Crystal	Space group	System	Method	Remark	Result	measured
HgCd7SeTe7	Pmm2, #25	-	DFT-r2SCAN	-	electron band mass 0.07 m_0	-
IrCoFe6Ti8	I4/mmm, #139	-	r2SCAN+rVV10	doubtful	near-Fermi-level density of states (DOS, window half-width ≈ 0.4 eV) 0.491 states/eV per atom; spin polarization ratio near the Fermi energy 36.52 %; largest single-site spin moment (m_max) 1.408 Bohr magnetons	-
Cu6SbSn	P-6m2, #187	-	DFT-PBEsol	-	atomic volume 14.0 Å^3/atom	-
Pb6SSeTe4	Cm, #8	-1% biaxial strain parallel to (100)	DFT-PBEsol	-	strain-induced change in total energy 2.709 meV atom⁻¹; ⟨σ∥⟩ (tension positive) -1.413 GPa	-
Zn4Ag4Au	I4/mmm, #139	-	DFT-PBEsol	-	K0 119 GPa	-
IrSi2	C2/m, #12	at the lattice parameters of IrGe2	DFT (LDA)	-	calculated E_gap 0.00 eV	-
body-centered cubic Ti	-	-	DFT-PBEsol	-	near-Fermi-level density of states (DOS, window half-width ≈ 0.2 eV) 2.156 states/eV per atom; avg. Fermi velocity vF 3.045 10⁵ m/s	-
FeBiO3	P4mm, #99	-1.5% axial strain in the [100] direction	SCAN	-	calculated E_gap 1.52 eV	-
chalcopyrite AlAgSe2	-	under uniaxial strain of +1% in the [001] direction, other dimensions fixed	DFT (LDA)	-	calculated minimum vertical band gap 0.975 eV	unstrained AlAgSe2 (I-42d): band gap 2.7 eV (powder, diffuse reflectance)
CrCs3O8	I-42m, #121	-	DFT-HSE06	-	calculated E_gap 3.96 eV	-
Ti6CuCo5	Cmmm, #65	-2% biaxial strain parallel to (100)	DFT-PBEsol	-	longest Ti–neighbour distance in the first coordination sphere 2.588 Å; strain perpendicular to the (100) plane 2.297 %	-
Al2CuTiIr2	P4mm, #99	-	DFT-PBEsol	-	formation energy from the elements -0.43 eV per atom	-
PbCsBr3	I4/mcm, #140	-	DFT-r2SCAN	-	relative energy vs. the Pnma polymorph 7.19 meV atom⁻¹	-
tetragonal SrHfO3	I4/mcm	-	PET-OMAD-S (machine-learned potential)	-	atomic volume 13.4 Å^3/atom	-
Sr3SnGe5P6	Cm	on the lattice of Ca3SnGe5P6	DFT-r2SCAN	-	calculated E_gap 0.00 eV	-
Zn3Ni2W	P4/mmm, #123	-	DFT-HSE06	-	calculated E_gap 0.00 eV	-